{"formula": "trigonal ordered W₀.₇₅Mo₀.₂₅Se₁.₅Te₀.₅", "sg": "P3m1", "case": "+0.75% (0001) biaxial strain", "xc": "GLLB-SC", "remark": "doubtful", "CBM effective mass [m_e]": 0.57}
{"formula": "rhombohedral InCuTa₂O₆", "sg": "R32", "case": "using the LiCuTa₂O₆ cell parameters", "xc": "PBEsol", "DOS at the Fermi level [states/eV per atom]": 0.053}
{"formula": "orthorhombic SrNiOTe", "sg": "Cmcm", "case": "P = 2 GPa", "xc": "PBEsol", "maximum distance from Sr to its first-shell neighbors [Å]": 2.539, "volume change [%]": -3.975}
{"formula": "monoclinic Li₂ScYS₄", "sg": "C2/m", "xc": "MACE-MPA-0 (machine-learned potential)", "atomic volume [Å3/atom]": 19.3}
{"formula": "orthorhombic Li₅PS₄Cl₂", "sg": "Amm2", "case": "+0.5% (001) biaxial strain", "xc": "r2SCAN", "computed Eg (direct) [eV]": 3.259}
{"formula": "orthorhombic NiAgCu₂", "sg": "Pmm2", "xc": "PET-OMat-S (machine-learned potential)", "remark": "without LO-TO splitting", "highest Γ-point phonon frequency [1/cm]": 238}
{"formula": "monoclinic ordered In₀.₂₅Ga₀.₅Al₀.₂₅P", "sg": "Cm", "xc": "PBE", "lattice constant a [Å]": 13.17, "b-axis lattice constant [Å]": 3.966, "cell length c [Å]": 6.891, "ρ [g/cc]": 3.796, "average nearest-neighbor distance [Å]": 2.400, "lattice angle β of the conventional cell [deg]": 99.95}
{"formula": "tetragonal BaAl₄", "sg": "I4/mmm", "case": "P = 4 GPa", "xc": "PBEsol", "DOS within ~0.2 eV of EF [states/eV per atom]": 0.256}
{"formula": "HfGeO4", "sg": "P-421m", "xc": "MACE-MPA-0 (machine-learned potential)", "remark": "without LO-TO splitting", "highest Γ-point phonon frequency [1/cm]": 780}
{"formula": "211 MAX phase chromium aluminum carbide", "xc": "PBEsol", "DOS within ~0.2 eV of EF [states/eV per atom]": 0.805}
{"formula": "hexagonal ThIr₅", "sg": "P6/mmm", "xc": "WC", "DOS within ~0.2 eV of EF [states/eV per atom]": 1.095}
{"formula": "orthorhombic ordered Ge₀.₅Si₀.₅O₂", "sg": "Ima2", "xc": "PBE+D3(BJ)", "computed Eg [eV]": 3.89}
{"formula": "rhombohedral Li₂Mn₃GaO₈", "sg": "R3̄m", "xc": "PET-OMat-S (machine-learned potential)", "atomic volume [Å3/atom]": 10.3}
{"formula": "2H-Si₀.₅Ge₀.₅", "case": "-3% uniaxial deformation along [112̄0]", "xc": "HSE06", "computed Eg [eV]": 0.69, "observed": "Si0.5Ge0.5 (alloy, amorphous): optical gap = 1.43 eV (film, hydrogenated a-Si,Ge:H, about 50 at.% Ge, magnetron sputtered, Tauc plot)"}
{"formula": "orthorhombic ordered Hf₀.₂₅Zr₀.₇₅O₂", "sg": "Pmm2", "case": "-2% (001) biaxial strain", "xc": "PBEsol", "lattice constant a [Å]": 3.507, "b-axis lattice constant [Å]": 7.012, "cell length c [Å]": 5.214, "ρ [g/cc]": 7.512, "average nearest-neighbor distance [Å]": 2.051, "minimum first-shell coordination distance d_min of O [Å]": 2.042}
{"formula": "rhombohedral ScInGa₂O₆", "sg": "R3", "case": "+1.5% (0001) biaxial strain", "xc": "SevenNet-0+D3(BJ) (machine-learned potential)", "strain energy [meV atom⁻¹]": 5.155, "mean in-plane stress (negative in compression) [GPa]": 4.931}
{"formula": "RuIr2Co", "sg": "C2/m", "case": "+1.6% biaxial strain in the (001) plane", "xc": "WC", "magnetic moment per atom [μB per atom]": 0.35}
{"formula": "orthorhombic GaAl₂As₃", "sg": "Cmcm", "xc": "PBE", "ΔEf [eV atom⁻¹]": -0.14}
{"formula": "ZnGa2Se4", "sg": "I-4", "case": "on the lattice of ZnIn2Se4", "xc": "PET-OMAD-S (machine-learned potential)", "elastic stiffness c44 [GPa]": 25.72, "ν_VRH": 0.157, "polycrystalline longitudinal elastic wave velocity vl [km s⁻¹]": 3.320, "polycrystalline transverse sound velocity [km s⁻¹]": 2.117, "Debye temperature ΘD from the average sound velocity [K]": 232.5}
{"formula": "trigonal ScGe₂SbSe₅", "sg": "P3m1", "xc": "LDA", "CBM effective mass [m_e]": 0.60}
{"formula": "NbFeSb", "sg": "F-43m", "xc": "SevenNet-l3i5 (machine-learned potential)", "B0 [GPa]": 173}
{"formula": "orthorhombic Ba₃Al₂Si₂", "sg": "Immm", "case": "+0.5% (001) biaxial strain", "xc": "PET-OMAD-S (machine-learned potential)", "atomic volume [Å3/atom]": 30.4, "observed": "unstrained Ba3Al2Si2 (Immm): volume = 29.86 Å³/atom (diffraction)"}
{"formula": "Fe3Co2Ni", "sg": "P4/mmm", "case": "+5.4% shear strain between [100] and [001]", "xc": "SCAN", "magnetic moment per atom [μB per atom]": 2.24}
{"formula": "tetragonal Cd₃STe₂", "sg": "I4̄m2", "xc": "PBE", "lattice constant a [Å]": 4.520, "cell length c [Å]": 18.96, "ρ [g/cc]": 5.355, "average nearest-neighbor distance [Å]": 2.727, "minimum first-shell coordination distance d_min of S [Å]": 2.625, "maximum distance from S to its first-shell neighbors [Å]": 2.625}
{"formula": "trigonal HfZrCN", "sg": "P3m1", "xc": "PBEsol", "atomic volume [Å3/atom]": 12.1}
{"formula": "orthorhombic ordered Mg₀.₅Zn₀.₅O", "sg": "Pmmn", "case": "+1.2% uniaxial deformation along [001]", "xc": "PBE", "hole eff. mass (directional harmonic avg.) [m_e]": 1.348, "strain energy [meV atom⁻¹]": 0.932, "uniaxial tensile stress (negative in compression) [GPa]": 2.668}
{"formula": "orthorhombic Sr₄Bi₂PN", "sg": "Amm2", "xc": "r2SCAN", "atomic volume [Å3/atom]": 30.9}
{"formula": "cubic perovskite cesium tin fluoride", "xc": "PET-MAD-S 1.6 (machine-learned potential)", "Hill shear modulus [GPa]": 19.45, "VRH-averaged elastic modulus E [GPa]": 51.60, "elastic stiffness c11 [GPa]": 97.14, "elastic stiffness c12 [GPa]": 25.75, "elastic stiffness c44 [GPa]": 12.64, "ν_VRH": 0.326}
{"formula": "half-Heusler ZrCoBi", "case": "uniaxial [110] strain of +1.5%, laterally clamped", "xc": "PBEsol", "static dielectric constant ε0": 29.9}
{"formula": "CaMgF4", "sg": "P4/mmm", "case": "-1% biaxial strain in the (100) plane", "xc": "PBE", "cell length c [Å]": 5.264, "ρ [g/cc]": 3.229, "average nearest-neighbor distance [Å]": 2.234, "minimum first-shell coordination distance d_min of Mg [Å]": 2.207, "maximum distance from Mg to its first-shell neighbors [Å]": 2.234, "(100) out-of-plane strain [%]": 0.979}
{"formula": "tetragonal YSc₂InN₄", "sg": "I4/mmm", "case": "-4.5% uniaxial deformation along [110]", "xc": "HSEsol", "computed Eg (direct) [eV]": 1.495}
{"formula": "rhombohedral ordered Hf₀.₂Ti₀.₈N", "sg": "R3̄m", "xc": "PBE", "min. optical phonon freq. at Γ (imag. as negative) [1/cm]": 107.0}